{"compound": "SnPt2SSe5", "system": "2D sheet, uniaxial strain of +1% in the sheet plane, transverse to the shortest primitive vector", "method": "GGA-PBEsol", "computed minimum direct band gap [eV]": 1.263}
{"compound": "tetragonal Pb2SnTiO6", "space_group": "I4/m, #87", "method": "r²SCAN", "remark": "doubtful", "hole effective mass mh* harmonically averaged over directions [m₀]": 0.702}
{"compound": "tetragonal Mg2PbP2", "space_group": "P-4m2, #115", "method": "SCAN", "remark": "doubtful: it includes the strain energy of another functional's geometry", "enthalpy of formation [eV atom⁻¹]": -0.30}
{"compound": "rhombohedral ordered ZnS0.5Se0.5", "space_group": "R-3m, #166", "method": "vdW-DF", "remark": "without LO-TO splitting", "highest-frequency Γ mode without LO–TO splitting [1/cm]": 225}
{"compound": "K2NiF4-type distrontium stannate", "space_group": "I4/mmm, #139", "system": "under an applied pressure of 4 GPa", "method": "GGA-PBEsol", "computed minimum direct band gap [eV]": 3.103, "experiment": "Sr2SnO4 (Cmce) at ambient pressure: optical gap 4.6 eV (roughly, at an unstated temperature, by optical absorption)"}
{"compound": "Mn6IrPd", "space_group": "P-6m2", "method": "PET-OMAD-S (machine-learned potential)", "mean atomic volume [Å³ per atom]": 11.3}
{"compound": "SrTiO3", "space_group": "P4mm", "method": "SevenNet-l3i5 (machine-learned potential)", "mean atomic volume [Å³ per atom]": 12.4, "experiment": "SrTiO3 (Pm-3m): volume 11.91 Å³/atom (diffraction)"}
{"compound": "zinc-blende HgSe", "space_group": "F-43m", "system": "+1.2% biaxial strain in the (111) plane", "method": "Stillinger-Weber (force field)", "mean atomic volume [Å³ per atom]": 28.5, "experiment": "unstrained HgSe (F-43m): volume 28.07 Å³/atom (diffraction)"}
{"compound": "cobaltous chloride", "system": "2D sheet, strained +2.4% along both in-plane axes", "method": "r²SCAN", "electron affinity [eV]": 5.41}
{"compound": "vacancy-ordered double perovskite cesium chlorostannate", "system": "+2.4% [001] uniaxial strain, lateral dimensions fixed", "method": "r2SCAN+D3(BJ)", "electron effective mass m* [m₀]": 0.59}
{"compound": "CoPd5Br2", "system": "sheet", "method": "r²SCAN", "electron work function [eV]": 5.42}
{"compound": "Cr3GaP", "space_group": "P-421m", "method": "GGA-PBEsol", "density of electronic states g(E) within roughly 0.2 eV on either side of the Fermi level [states/eV per atom]": 0.402}
{"compound": "trigonal calcium hafnium sulfide", "space_group": "P3m1, #156", "method": "GGA-PBE", "enthalpy of formation [eV atom⁻¹]": -1.63}
{"compound": "rhombohedral HfZr2WF12", "space_group": "R-3m, #166", "method": "PET-OMat-S (machine-learned potential)", "remark": "doubtful: it relaxed to a cell whose proportions differ from the given one's by over 8%; without LO-TO splitting", "highest-frequency Γ mode without LO–TO splitting [1/cm]": 481}
{"compound": "rhombohedral PbB2GeO6", "space_group": "R-3, #148", "method": "GGA-PBEsol", "a-axis length [Å]": 4.806, "c [Å]": 16.55, "ρ_calc [g/cm^3]": 5.982, "⟨dNN⟩ [Å]": 1.550, "shortest B–neighbor distance in the first coordination shell [Å]": 1.381, "largest B–ligand distance in the first coordination shell [Å]": 1.381}
{"compound": "tetragonal Al3P2As", "space_group": "I-4m2, #119", "method": "MACE-MPA-0 (machine-learned potential)", "enthalpy of formation [eV atom⁻¹]": -0.58}
{"compound": "trigonal Al2CS", "space_group": "P3m1, #156", "method": "PBE+D3(BJ)", "enthalpy of formation [eV atom⁻¹]": -0.52}
{"compound": "orthorhombic ordered Ge0.125Si0.875", "space_group": "Cmm2, #35", "system": "under an applied pressure of 3 GPa", "method": "GFN1-xTB (tight binding)", "remark": "without LO-TO splitting", "highest-frequency Γ mode without LO–TO splitting [1/cm]": 494}
{"compound": "Ti3C2Si", "space_group": "P63/mmc", "method": "DFT-LDA", "remark": "doubtful: it includes the strain energy of another functional's geometry", "enthalpy of formation [eV atom⁻¹]": -0.94}
{"compound": "rhombohedral ordered In0.5Ga0.5AlO3", "space_group": "R3, #146", "method": "GGA-PBE", "remark": "doubtful", "hole effective mass mh* harmonically averaged over directions [m₀]": 1.788}
{"compound": "cubic Ba2Ta2O7", "space_group": "Fd-3m, #227", "method": "GGA-PBE", "enthalpy of formation [eV atom⁻¹]": -2.92}
{"compound": "RbCoHfF7", "space_group": "Cmcm", "method": "r²SCAN", "magnetization M [μB per atom]": 0.30}
{"compound": "orthorhombic CdBeSSe", "space_group": "Pmm2, #25", "method": "PET-MAD-S 1.6 (machine-learned potential)", "incompressibility [GPa]": 68}
{"compound": "orthorhombic WMo2ReSe8", "space_group": "Pmm2, #25", "method": "PBEsol+SOC", "density of electronic states g(E) within roughly 0.4 eV on either side of the Fermi level [states/eV per atom]": 0.230}